Calculated properties

compound & case & theory & remark & result & lab value \\
\hline
CrB-type calcium monosilicide(001) surface & film 7.7 angstroms in thickness & r2SCAN+D3(BJ) & doubtful: it includes the strain energy of another functional's geometry & surface energy 1.01 J/m2 & - \\
β-iron monoboride & - & DFT-r2SCAN & - & net moment 0.92 μB/atom & saturation moment per atom 0.549 μB (powder, magnetometry) \\